DFT results

Compound & Space group & System & Functional & Remark & Result & observed \\
\hline
hexagonal tungsten sulfoselenide (WSeS) & P-6m2, no. 187 & superlattice, 2/2 stacking & PET-OMAD-S+D3(BJ) (machine-learned potential) & - & mean atomic volume 17.6 Å^3/atom & - \\
monoclinic InGaAl2As2Sb2 & P2, no. 3 & - & PBEsol & - & Voigt–Reuss–Hill shear modulus 30.42 GPa; isotropic Young's modulus in the Voigt–Reuss–Hill (VRH) scheme 77.52 GPa; largest normal-mode wavenumber at the simulation cell's Brillouin-zone center 331.7 cm⁻¹; Poisson's ratio from the Hill-averaged bulk and shear moduli 0.274; Vickers hardness (empirical model) 4.593 GPa; polycrystalline longitudinal sound velocity 4.491 km s⁻¹ & - \\
CuS & P63mc & +2.4% biaxial strain in the (0001) plane, other dimensions held & r²SCAN & - & lowest zone-centre optic mode frequency (negative when imaginary) 25.05 cm⁻¹ & - \\
tetragonal Li2BaHfO4 & I-42m, no. 121 & - & r²SCAN & - & electron effective mass 0.57 m_0 & - \\
rhombohedral SnGe2Si2 & R3m, no. 160 & - & SevenNet-l3i5 (machine-learned potential) & - & incompressibility 59 GPa & - \\
hexagonal tungsten diselenide (WSe2) & P63mc, no. 186 & - & optB88-vdW & - & mean atomic volume 21.5 Å^3/atom & WSe2 (P63/mmc): volume 20.15 Å³/atom (diffraction) \\
rhombohedral TiTaC2 & R3m, no. 160 & - & LDA & - & E_form -0.61 eV/atom & - \\
HfZr2 & P6/mmm & -1.5% biaxial strain in the (0001) plane & SevenNet-l3i5 (machine-learned potential) & - & mean atomic volume 22.2 Å^3/atom & - \\
monoclinic GaAl3InBAs6 & Cm, no. 8 & - & r²SCAN+D3(BJ) & - & E_form -0.32 eV/atom & - \\
triclinic Ga4Se3S5 & P1, no. 1 & (001) in-plane biaxial strain of +2.4% & PBEsol & - & strain energy per atom 4.077 meV/atom; mean biaxial stress (tension positive) 1.192 GPa & - \\
spinel silicon nitride & - & shear strain of +5.4% between the [001] and [110] directions & r²SCAN+D3(BJ) & without LO-TO splitting & highest-frequency Γ mode without LO–TO splitting 1005 cm⁻¹ & unstrained Si3N4 (P63/m): highest zone-centre phonon 1047 cm⁻¹ (Raman) \\
tetragonal NbRuNiAl & I-4m2, no. 119 & - & r²SCAN-L & - & E_form -0.46 eV/atom & - \\
NaBaSrO6I & F-43m & - & r²SCAN & - & mean atomic volume 13.9 Å^3/atom & - \\
tetragonal Rb2ZrCl4Br2 & I4/m, no. 87 & - & HSE06 & - & a-axis length 7.447 Å; lattice parameter c 10.87 Å; density 3.106 g/cm³; ⟨dNN⟩ 2.726 Å & - \\
tetragonal Ba5SrZn2 & I4/mmm, no. 139 & - & r²SCAN & - & mean atomic volume 48.2 Å^3/atom & - \\
Nb8Hf & I4/mmm & - & HSE06 & - & D(E) averaged from about 0.2 eV below to about 0.2 eV above EF 1.106 states/eV per atom & - \\
orthorhombic TaNiAl & Imma, no. 74 & - & rev-vdW-DF2 & - & calculated Eg 0.00 eV & - \\
Ca6HfSe8 & Fm-3m & - & PBEsol & - & static εr 13.0 & - \\
tetragonal Fe2Co & I4/mmm, no. 139 & under 12 GPa & LDA & - & D(E) averaged from about 0.2 eV below to about 0.2 eV above EF 0.752 states/eV per atom; average Fermi velocity 3.740 10⁵ m/s; electron spin polarization in an energy window around EF -28.56 %; largest atomic spin magnetic moment 2.513 μB & - \\
tetragonal Sr5LaMg2Ag4 & I4/mmm, no. 139 & - & SevenNet-l3i5 (machine-learned potential) & - & C44 15.33 GPa; Poisson's ratio from the Hill-averaged bulk and shear moduli 0.296; polycrystalline longitudinal sound velocity 3.186 km s⁻¹; aggregate shear-wave velocity VS 1.714 km s⁻¹; elastic-constant Debye temperature TD 178.7 K & - \\
cubic LiZrPdIn & F-43m, no. 216 & with the lattice vectors of LiTiPdIn & SCAN & - & calculated minimum direct band gap 1.494 eV & - \\
rhombohedral NaAgF6 & R-3m, no. 166 & under 1.5 GPa & HSE06 & - & lowest zone-centre optic mode frequency (negative when imaginary) -51.49 cm⁻¹ & - \\
cubic HfNbZn2 & Fm-3m, no. 225 & - & WC & - & calculated Eg 0.00 eV & - \\
cubic cesium silver bismuth bromide (Cs2AgBiBr6) & Fm-3m, no. 225 & under 1 GPa & r²SCAN & - & directional harmonic mean hole mass ⟨1/mh*⟩⁻¹ 0.364 m_0 & - \\